| Compound | Space group | Case | Method | Remark | Result | expt. |
|---|---|---|---|---|---|---|
| plutonium (Pu) | Fddd, orthorhombic | biaxially strained by +3.6% in the (010) plane, cell otherwise fixed | HISS | doubtful: it relaxed to a cell whose proportions differ from the given one's by over 8% | theoretical band gap 0.00 eV | unstrained Pu (γ, orthorhombic, Fddd): band gap 0 eV (metallic, no gap) |
| Pb2CdS2Se | Imm2 | +2.25% shear strain between [001] and [100] | GLLB-SC | - | theoretical smallest direct gap 1.730 eV | - |
| LiFe3C | Pm-3m, cubic | - | MS-PBEl | - | density of states within about 0.2 eV of the Fermi energy 0.709 states/eV per atom; spin polarization ratio near the Fermi energy -65.79 %; maximum local spin moment 1.845 μ_B | - |
| Ta3NbO5 | Cm, monoclinic | - | OFR2 | - | density of states within about 0.2 eV of the Fermi energy 0.319 states/eV per atom | - |
| FeZn2Al6 | P-62m, hexagonal | -1% equibiaxial strain in (0001) | r2SCAN meta-GGA | - | lattice constant a 7.019 angstrom; unit cell dimension c 3.030 angstrom; density 4.477 g/cm3; nearest-neighbor distance averaged over all atoms 2.503 angstrom; distance from iron to the closest atom in its first coordination shell 2.416 angstrom; distance from iron to the furthest atom in its first coordination sphere 2.556 angstrom | - |
| RbAgSiCl6 | P312, trigonal | - | DFT (PBEsol) | - | Hill-averaged shear modulus G_H 4.80 GPa; Hill Young's modulus E_H 13.12 GPa; C11 30.92 GPa; C12 21.60 GPa; C13 10.29 GPa | - |
| TiFe4In | F-43m, cubic | +0.8% equibiaxial strain in (111) | DFT-LDA | doubtful | density of states within about 0.2 eV of the Fermi energy 0.778 states/eV per atom; spin polarization ratio near the Fermi energy -7.23 %; maximum local spin moment 1.579 μ_B; magnetocrystalline anisotropy energy (MAE, easy axis positive) 0.000 meV atom⁻¹; K_u -0.003 MJ/m³; orbital moment of the most magnetic element 0.043 μ_B | - |
| FeAlSi2 | Cmcm, orthorhombic | uniaxially strained by +3% along [001] | DFT (PBEsol) | - | cell volume per atom 13.1 Å³ per atom | - |
| SbNiF6 | R-3 | at 6 GPa | WC | - | cell volume per atom 12.0 Å³ per atom | - |
| Sc6PtSe2 | P-62m, hexagonal | - | HISS+SOC | - | theoretical band gap 0.00 eV | - |
| Zn4GeSb3 | Pm-3m, cubic | lattice fixed to that of Au4GeSb3 | DFT (PBEsol) | - | nearest-neighbor distance averaged over all atoms 2.795 angstrom; average Zn-site bond length (6 nearest neighbors) 2.795 angstrom | - |
| VI3 | C2/m | - | r2SCAN+D3(BJ) | - | average I-site bond length (2 nearest neighbors) 2.759 angstrom | - |
| Mn3IrRhSe8 | Cm | at 4 GPa | HSEsol | not the ground state; doubtful: this method may have relaxed the cell to another structure than the given one | density of states within about 0.4 eV of the Fermi energy 0.189 states/eV per atom; spin polarization ratio near the Fermi energy 81.68 %; maximum local spin moment 4.429 μ_B | - |
| Co2AlInO8 | P-1, triclinic | - | HSE06 hybrid DFT | - | maximum local spin moment 0.613 μ_B | - |
| La3Pd4Zn4 | Immm, orthorhombic | - | DFT (PBEsol) | - | Debye temperature from elastic wave velocities 193.1 K | - |
| Mg5PrY2 | I4/mmm | - | SevenNet-0 (machine-learned potential) | - | cell volume per atom 26.9 Å³ per atom | - |
| CuSbAs | P213, cubic | at 1 GPa | PET-OMat-S (machine-learned potential) | - | cell volume per atom 19.9 Å³ per atom | - |
| Ni3AuSn2 | P6/mmm, hexagonal | P6/mmm-type order, 33% pairs of dissimilar atoms | vdW-DF-cx | - | theoretical band gap 0.00 eV | - |
| 9R-zinc sulfide | - | - | WC | - | harmonic mean of the directional hole effective masses 0.401 m0; Hill-averaged shear modulus G_H 29.06 GPa; Hill Young's modulus E_H 76.77 GPa; C11 113.3 GPa; C12 53.34 GPa | ZnS (phase not stated): hole mass 0.58 m_e (300 K, zincblende and wurtzite not distinguished), Young's modulus 75 GPa (single crystal); ZnS (sphalerite, F-43m): shear modulus 32.3 GPa |
| La3Pt2CuIn3 | P-62m, hexagonal | - | HSE06 hybrid DFT | - | frequency of the lowest Γ-point optical mode (negative values denote imaginary frequencies) 69.55 cm-1 | - |
| RbCuMnTe2 | I-4m2, tetragonal | +2.4% [001] uniaxial strain, lateral dimensions fixed | HSE12s | - | theoretical band gap 2.03 eV | - |
| C3H12AlN | R3m, rhombohedral | at 3 GPa | r2SCAN+D3(BJ) | doubtful | harmonic mean of the directional hole effective masses 2.254 m0 | - |
| Pt3Ni3Ge4 | Cm, monoclinic | - | BLYP | - | density of states within about 0.2 eV of the Fermi energy 0.436 states/eV per atom | - |
| Pt3Ag5 | Cmmm | - | EAM (force field) | - | B_0 146 GPa | - |
| Y4PdPtN4 | Cmmm, orthorhombic | - | PET-OMat-S (machine-learned potential) | - | formation energy per atom -1.46 eV atom⁻¹ | - |
| cesium iodate (CsIO3) | R3m, rhombohedral | -1.6% equibiaxial strain in (0001) | r2SCAN meta-GGA | - | E_strained − E_unstrained 2.287 meV atom⁻¹; ⟨σ_∥⟩ (tension positive) -0.963 GPa | - |
| SrCuF4 | I41/a | - | DFT (PBEsol) | - | cell volume per atom 14.3 Å³ per atom | SrCuF4 (I4/mcm): volume 14.16 Å³/atom (diffraction) |
| Sr3CoZnO6 | R-3c | spins ferromagnetic | HSE06 hybrid DFT | - | magnetic moment 0.09 μB per atom | - |
| ordered TiS1.5Te0.5 | P3m1, trigonal | at 4 GPa | r2SCAN+rVV10 | - | theoretical band gap 0.00 eV | - |
| sulfur (S) | P3121, trigonal | - | DFT-LDA | doubtful: it relaxed to a cell whose proportions differ from the given one's by over 8%; without LO-TO splitting | highest optical phonon frequency at Γ 437 cm-1 | S (orthorhombic (rhombic), Fddd): highest zone-centre phonon 473 cm⁻¹ (polycrystal, 300 K, Raman-active Ag internal mode, Raman scattering) |
| InAl5N6 | P3m1 | -1% biaxial strain in the (0001) plane | r2SCAN meta-GGA | - | lattice constant a 3.137 angstrom; unit cell dimension c 15.54 angstrom; density 4.186 g/cm3; nearest-neighbor distance averaged over all atoms 1.899 angstrom; distance from indium to the closest atom in its first coordination shell 2.055 angstrom; distance from indium to the furthest atom in its first coordination sphere 2.190 angstrom | - |
| C4Br4S3 | P-1, triclinic | - | HSE06+D3 | - | theoretical band gap 2.70 eV | - |